First-principles data

Within DD-RSH-CAM, InAlSb$_2$ (No. 115) ((001) in-plane biaxial strain of +1.6%) (remark: doubtful: the k-mesh, or the interpolation on it, may be too coarse) is found to have a calculated band-gap energy of 0.91 eV.
As measured, unstrained Cr3Si (A15, Pm-3n) has a band gap of 0 eV (metallic, no gap). Cr$_3$Si (No. 225) (ε_[001] = -0.8%, uniaxial) was studied in r2SCAN-L (remark: doubtful), where its calculated band-gap energy equals 0.00 eV.
Within optB86b-vdW, Ca2Mn2Rh2AsP3 (C2) is found to have a calculated band-gap energy of 0.00 eV.
Mn$_2$IrSn (No. 216) was studied in HSE06 (remark: not the ground state), where its calculated band-gap energy equals 0.00 eV.
BaCu2As2 (P4/nmm) (on the lattice of BaCu2Sb2) was studied in PBEsol, where its calculated band-gap energy equals 0.00 eV.
Within r²SCAN, HgAgAsO₄ (I4̄) is found to have a calculated band-gap energy of 0.30 eV.
CdIn$_4$As$_4$S (No. 160) (in the CdIn$_4$Sb$_4$S lattice) was studied in HSE06, where its calculated band-gap energy equals 0.00 eV.
Within PBEsol, NbRuNiAl (No. 99) is found to have a calculated band-gap energy of 0.00 eV.
MgAg$_2$TiS$_4$ (No. 121) was studied in B3PW91, where its calculated band-gap energy equals 2.53 eV.
Within HSE06, ScInGa$_2$N$_4$ (No. 156) (under 3 GPa) is found to have a calculated band-gap energy of 2.29 eV.
CoRh$_3$Fe$_2$Ga$_2$ (No. 69) was studied in HISS, where its calculated band-gap energy equals 0.00 eV.
Within optB86b-vdW, Sc$_2$Co$_3$Ir (No. 166) is found to have a calculated band-gap energy of 0.00 eV.
Mg$_2$GaPN$_4$ (No. 31) was studied in HSE06, where its calculated band-gap energy equals 4.08 eV.
Within HSE06, MgBe$_2$SeS$_2$ (No. 9) (ε_[001] = +1.2%, uniaxial) is found to have a calculated band-gap energy of 3.83 eV.
As measured, unstrained TiIrSb (F-43m) has an optical gap of 2.4 eV (diffuse reflectance). Within WC, TiIrSb (F-43m) (on the lattice of TiIrBi) is found to have a calculated band-gap energy of 0.77 eV.
LaScPt$_2$Zn (No. 119) was studied in HISS, where its calculated band-gap energy equals 0.00 eV.
CaNi2Si (P63/mmc) was studied in HISS, where its calculated band-gap energy equals 0.00 eV.
Cd$_3$ZnS$_3$Te (No. 160) was studied in HISS, where its calculated band-gap energy equals 2.15 eV.
In the lab, unstrained LaNbO4 (monoclinic fergusonite, C2/c) shows a band gap of 4.35 eV (powder, UV-vis diffuse reflectance). LaNbO$_4$ (No. 88) (uniaxial strain ∥ [001]: +3%, transverse dimensions constant) was studied in PBEsol, where its calculated band-gap energy equals 4.15 eV.
Within LDA, Zr$_3$Co$_4$Ge$_4$ (No. 71) ((001) in-plane biaxial strain of -1.6%) is found to have a calculated band-gap energy of 0.00 eV.
Within LDA, Sr4SSe3 (R-3m) is found to have a calculated band-gap energy of 2.07 eV.
Co$_2$ZnSn (No. 225) ((110) in-plane biaxial strain of +0.8%) was studied in HSE06, where its calculated band-gap energy equals 0.00 eV.
Within N12, Zr$_2$PdZn (No. 123) is found to have a calculated band-gap energy of 0.00 eV.
Within LAK, Co4Si3Ge5 (P-43m) is found to have a calculated band-gap energy of 0.00 eV.
TaMo$_5$Rh$_2$ (No. 115) was studied in HSE03+SOC, where its calculated band-gap energy equals 0.00 eV.
Within optB86b-vdW, Ti$_3$Pd$_5$ (No. 123) is found to have a calculated band-gap energy of 0.00 eV.
Within HSE06, Bi$_5$SbO$_8$S (No. 1) is found to have a calculated band-gap energy of 2.55 eV.
Ba$_3$SiS$_5$ (No. 140) was studied in HSE06, where its calculated band-gap energy equals 3.20 eV.
Within HLE17, InGa4P2As3 (R3m) (at 3 GPa) is found to have a calculated band-gap energy of 0.99 eV.
Tl$_3$In$_2$Cl$_2$Br$_3$ (No. 8) was studied in r2SCAN+rVV10, where its calculated band-gap energy equals 1.79 eV.
SnZn$_4$Se$_5$ (No. 44) ((001) in-plane biaxial strain of +0.5%) was studied in HSE06, where its calculated band-gap energy equals 1.42 eV.
As measured, unstrained SrPtGe3 (BaNiSn3 type, I4mm) has a band gap of 0 eV (a metal, no gap). Within HSE06, SrPtGe$_3$ (No. 107) (ε_[001] = +1.2%, uniaxial) is found to have a calculated band-gap energy of 0.00 eV.